First-principles data

Q: What does DFT-LDA give for ordered In0.5Ga0.25Al0.25N (P-4m2, #115)?
A: The volume is 13 A^3/atom.

Task: estimate the DFT (PBEsol) result for Ge1 N4 Si2 (P21/m, #11).
Answer: softest optical mode frequency at q = 0 (negative if unstable) 134.8 1/cm

Q: What does PET-OMAD-S (machine-learned potential) give for Ba4Ta2O9 (P63/m) (-1.2% biaxial strain in the (0001) plane)?
A: The volume is 17 A^3/atom.
In the lab, unstrained Ba4Ta2O9 (P63/m) shows a volume of 17.83 Å³/atom (diffraction).

Q: What does RPBE give for La2FeVS6 (Fm-3m)?
A: The density of states within about 0.2 eV of the Fermi energy is 0.890 states/eV per atom, the degree of spin polarisation around EF is 14.42 % and the maximum local spin moment is 2.156 μB.

Q: What does PET-OMAD-S (machine-learned potential) give for SnSiGe2 (I-42d) (+3% biaxial strain in the (001) plane)?
A: The total energy per atom referenced to zero strain is 10.97 meV per atom and the avg. in-plane stress (+ = tension) is 2.341 GPa.

Task: estimate the MACE-MPA-0+D3(BJ) (machine-learned potential) result for beta-gallium monosulfide (+2% biaxial strain in the (0001) plane) (remark: without LO-TO splitting).
Answer: maximum zone-center phonon frequency (no LO-TO splitting) 340 1/cm
Experimentally, unstrained GaS (β, P63/mmc) has a highest zone-centre phonon of 357.6 cm⁻¹ (298 K, A1g mode, Raman).

Task: estimate the DFT (PBEsol) result for A-type gadolinium sesquioxide.
Answer: volume 14 A^3/atom
When Gd2O3 (Ia-3) is measured, the volume is 15.70 Å³/atom (diffraction).

Q: What does DFT (PBEsol) give for ordered GaP0.5As0.5 (R3m, #160)?
A: The density is 4.770 g/cm3, the avg. NN distance rNN is 2.385 Å, the lattice parameter along the a axis is 3.923 Å, the lattice constant c is 38.44 Å and the mean Ga-site bond distance (CN = 4) is 2.403 Å.

Task: estimate the vdW-DF-cx result for Cs2 Cu1 F6 (Fm-3m, #225) (-3% uniaxial strain along [111]) (remark: doubtful).
Answer: total energy per atom referenced to zero strain 10.31 meV per atom and tension-positive uniaxial stress -0.629 GPa

Task: estimate the PBE+D3(BJ) result for PtS2 (P63mc) (remark: without LO-TO splitting).
Answer: maximum zone-center phonon frequency (no LO-TO splitting) 338 1/cm
As measured, PtS2 (P-3m1) has a highest zone-centre phonon of 343 cm⁻¹ (film, Raman).

Task: estimate the DFT (PBE) result for a sheet of Mo3ReS8 (+2% biaxial strain in its plane).
Answer: density of states within about 0.2 eV of the Fermi energy 0.286 states/eV per atom

Q: What does SCAN give for caesium silver bismuth bromide (Fm-3m, #225)?
A: The electron effective mass is 0.29 m_e.

Q: What does DFT (PBEsol) give for Au1 I1 Te2 (Pmma, #51) (+3% biaxial strain in the (010) plane) (remark: doubtful)?
A: The density of states within about 0.2 eV of the Fermi energy is 0.108 states/eV per atom.

Q: What does DFT (PBE) give for Be1 Cd4 Se2 Te4 Zn1 (P3m1, #156)?
A: The hole effective mass mh* harmonically averaged over directions is 0.243 m_e.

Task: estimate the SevenNet-l3i5 (machine-learned potential) result for ordered In1.5Al0.5O3 (R3, #146).
Answer: volume 12 A^3/atom

Task: estimate the DFT-LDA result for Ag2 As1 Au1 S4 (P-42m, #111) (remark: doubtful: it includes the strain energy of another functional's geometry).
Answer: heat of formation 0.0 eV per atom

Q: What does HSE06 hybrid DFT give for cubic potassium metaniobate (+1% biaxial strain in the (001) plane)?
A: The calculated bandgap is 2.7 eV.

Task: estimate the DFT (PBEsol) result for Cd1 Co1 Mg4 O6 (P-3m1, #164).
Answer: volume 10 A^3/atom

Task: estimate the DFT-LDA result for ordered GeS0.5Se0.25Te0.25 (Pm, #6) (+2% biaxial strain in the (001) plane, other dimensions held) (remark: doubtful).
Answer: total energy per atom referenced to zero strain 5.843 meV per atom

Q: What does DFT (PBE) give for Mn4 Si2 V1 (P42nm, #102)?
A: The calculated lowest unoccupied minus highest occupied band energy on the Brillouin-zone sampling grid (can exceed the band gap, 0 if smaller than 0.1 eV) is 0.00 eV.

Q: What does SCAN give for nickel monoaluminide (P213, #198)?
A: The density of states within about 0.2 eV of the Fermi energy is 0.265 states/eV per atom.

Q: What does RPBE give for TaZrN2 (P-6) (remark: doubtful: it includes the strain energy of another functional's geometry)?
A: The heat of formation is -1.2 eV per atom.

Task: estimate the DFT-LDA result for WRuO4 (P-6m2) (remark: doubtful: it includes the strain energy of another functional's geometry).
Answer: heat of formation -1.5 eV per atom

Task: estimate the WC result for a sheet of NiO2 (-1.5% biaxial strain in its plane).
Answer: calculated bandgap 1.3 eV

Q: What does DFT (PBE) give for ordered ZnS0.5Se0.5 (Ima2, #46)?
A: The heat of formation is -0.7 eV per atom.

Q: What does rSCAN give for Ge2 Si2 Ta3 W1 (Pm, #6)?
A: The density of states within about 0.2 eV of the Fermi energy is 0.413 states/eV per atom.

Task: estimate the PW91 result for Co1 Fe4 Ni2 Pt1 (P4/mmm, #123).
Answer: calculated bandgap 0.0 eV

Q: What does DFT (PBE) give for type-VIII clathrate elemental silicon (at 1 GPa)?
A: The lattice parameter along the a axis is 10.06 Å, the density is 2.107 g/cm3, the avg. NN distance rNN is 2.347 Å, the shortest Si nearest-neighbour distance is 2.341 Å, the largest Si–ligand distance in the first coordination shell is 2.406 Å and the (V − V0)/V0 is -1.213 %.
In experiments on Si (cubic, Fd-3m) at ambient pressure, the density is 2300 kg/m³.

Task: estimate the PET-OMat-S (machine-learned potential) result for Cu3 Ir1 (Fm-3m, #225) (on the lattice of CoCu3).
Answer: softest optical mode frequency at q = 0 (negative if unstable) 179.7 1/cm

Q: What does SevenNet-0 (machine-learned potential) give for Al2 Lu1 O6 Sc1 (P4/mmm, #123)?
A: The volume is 10 A^3/atom.

Task: estimate the DFT (PBEsol) result for SrCdAsBr (Pmm2).
Answer: volume 30 A^3/atom

Q: What does DFT (PBE) give for Cl1 Cu2 F1 (P4/mmm, #123) (at 2 GPa) (remark: doubtful)?
A: The density of states within about 0.2 eV of the Fermi energy is 0.056 states/eV per atom.